Pb5 Se3 Te2 (C2/m, no. 12), under biaxial strain of -1.6% in the (0001) plane by r²SCAN -> longest Te–neighbour distance in the first coordination sphere 3.228 Å, perpendicular strain ε_⊥ along the (0001) normal 1.663 %
Al6 As1 P5 (P3m1, no. 156), +2% equibiaxial strain in (0001), other strain components zero by DFT-LDA -> elastic strain energy 10.45 meV per atom, average in-plane stress (tensile positive) 3.941 GPa
Ga1 N8 Sc5 Y2 (P4/mmm, no. 123) by GGA-PBEsol -> V/N 11.8 Å³/atom
Ni1 Zr2 (I4/mcm, no. 140), at 6 gigapascals by GGA-PBEsol -> DOS near E_F (about ±0.2 eV) 0.971 states/eV per atom, melting point 1396 K [experiment: Ni1 Zr2 (I4/mcm) at ambient pressure: melting point 1383 K (solidus and liquidus determinations)]
rutile stannic oxide, under biaxial strain of -0.8% in the (001) plane by GGA-PBE -> theoretical smallest valence-to-conduction band gap at the same k-point 0.744 eV [experiment: unstrained SnO2 (rutile, P42/mnm): band gap 3.8 eV (powder, UV-vis-NIR diffuse reflectance)]
tin(II) sulfide, isolated sheet by SevenNet-0 (machine-learned potential) -> lowest optical phonon frequency at Γ (imaginary shown as negative) 45.26 1/cm
Cd2 Mg1 S3 (Cmc2_1, no. 36) by r²SCAN -> V/N 24.5 Å³/atom
NaBiSe2 (R-3m) by GGA-PBE -> V/N 27.6 Å³/atom
PbFCl-type SrFCl, uniaxially strained by +3% along [100] by PET-MAD-S 1.6 (machine-learned potential) -> elastic strain energy 3.487 meV per atom, uniaxial stress (tension positive) 1.885 GPa
Li1 P1 Te4 Zn1 (I-4, no. 82) by GGA-PBEsol -> lowest optical phonon frequency at Γ (imaginary shown as negative) 30.73 1/cm
Co4TiSiO8 (P1) by PBE+U -> total magnetic moment per atom 0.00 μB per atom
C1 Hf1 N1 V1 (P3m1, no. 156) by LAK (remark: doubtful) -> DOS near E_F (about ±0.2 eV) 0.149 states/eV per atom